Computed values

PET-MAD-S 1.6+D3(BJ) (machine-learned potential) run on tetragonal TiHf₃O₈ (I4̄2m) finished: V/N = 10.8 Å³ per atom
PET-OMat-S (machine-learned potential) run on monoclinic GeSi₃ (C2) finished: V/N = 19.1 Å³ per atom
PET-MAD-S 1.6 (machine-learned potential) run on monoclinic RbKCs₂S₆ (Cm) finished: V/N = 31.7 Å³ per atom
PET-OMat-S (machine-learned potential) run on hexagonal gallium nitride finished: V/N = 11.8 Å³ per atom; vs experimental value: volume = 11.52 Å³/atom (diffraction)
SevenNet-l3i5 (machine-learned potential) run on monoclinic Zn₃Cd₂MgO₆ (Cm) finished: V/N = 13.8 Å³ per atom
vdW-DF-C09 run on monoclinic PtPdGe (Pm) finished: V/N = 15.3 Å³ per atom
r2SCAN+rVV10 run on hexagonal Al₅BN₆ (P6̄2m) finished: V/N = 11.8 Å³ per atom
GGA-PBE run on orthorhombic Mg₆SiSnGe (Imm2) finished: V/N = 23.2 Å³ per atom
PBE+D3(BJ) run on Bi2Sb2Se3TeS2 (Cm) finished: V/N = 27.4 Å³ per atom
PET-OMat-S+D3(BJ) (machine-learned potential) run on SnSb2Se2Te2 (R3m) finished: V/N = 29.0 Å³ per atom
PET-OMAD-S (machine-learned potential) run on triclinic GaAl₅In₆P₁₀As₂ (P1) finished: V/N = 23.1 Å³ per atom
GGA-PBEsol run on Cd2TeSe (P-4m2) finished: V/N = 31.2 Å³ per atom
LDA run on hafnon (hafnium silicate) finished: V/N = 10.5 Å³ per atom; vs experimental value: volume = 10.73 Å³/atom (diffraction)
rVV10 run on monoclinic MoWTaS₆ (Cm) finished: V/N = 18.9 Å³ per atom
r²SCAN run on orthorhombic ZrGe₂SiO₈ (Cmmm) finished: V/N = 9.8 Å³ per atom
PET-OMAD-S (machine-learned potential) run on orthorhombic Nb₃N₅ (Cmcm) finished: V/N = 12.7 Å³ per atom
r²SCAN run on cubic MgAg₂La (Fm3̄m) finished: V/N = 23.7 Å³ per atom
GGA-PBEsol run on monoclinic TiSiGe (P2/c) finished: V/N = 14.6 Å³ per atom
SevenNet-l3i5+D3(BJ) (machine-learned potential) run on tetragonal sodium selenide (Na₂Se) (I4/mmm) finished: V/N = 25.2 Å³ per atom; vs experimental value: Na2Se (Fm-3m): volume = 26.31 Å³/atom (diffraction)
SevenNet-0 (machine-learned potential) run on tetragonal RuNiSi₄ (P4/mmm) finished: V/N = 14.3 Å³ per atom
MACE-MPA-0 (machine-learned potential) run on cubic nickel hydride (NiH) (Fm3̄m) finished: V/N = 6.5 Å³ per atom
PET-OMAD-S (machine-learned potential) run on tetragonal tantalum tetratelluride (TaTe₄) (P4/mcc) finished: V/N = 28.8 Å³ per atom; vs experimental value: TaTe4 (P4cc): volume = 28.89 Å³/atom (diffraction)
PET-OMAD-S (machine-learned potential) run on trigonal Al₃GaIn₅Sb₃As₆ (P31m) finished: V/N = 27.8 Å³ per atom
GGA-PBEsol run on rhombohedral NbTaLiNaO₆ (R3) finished: V/N = 12.0 Å³ per atom